DFT results

| Formula | Space group | Case | Theory | Volume [Å³ per atom] | experimental value |
|---|---|---|---|---|---|
| Pb2MgSe2Te | Imm2, no. 44 | under biaxial strain of -0.75% in the (010) plane | DFT (PBEsol) | 27 | - |
| ZrSiC2 | P63mc | - | PET-OMat-S (machine-learned potential) | 14 | - |
| CoPd3 | P4/mmm | at 16 GPa | DFT (PBEsol) | 13 | - |
| ordered Ge0.2Si0.8 | Imma, no. 74 | - | DFT (PBE) | 21 | - |
| AlBiSc2O6 | R3, no. 146 | - | MACE-MPA-0 (machine-learned potential) | 12 | - |
| h-BN | - | under biaxial strain of -2% in the (0001) plane | rVV10 | 9 | unstrained BN (P63/mmc): volume 9.04 Å³/atom (diffraction) |
| SiSn2GeO8 | Cmm2, no. 35 | - | LDA+U | 10 | - |
| MoTiN2 | P63/mmc, no. 194 | - | DFT (LDA) | 9 | - |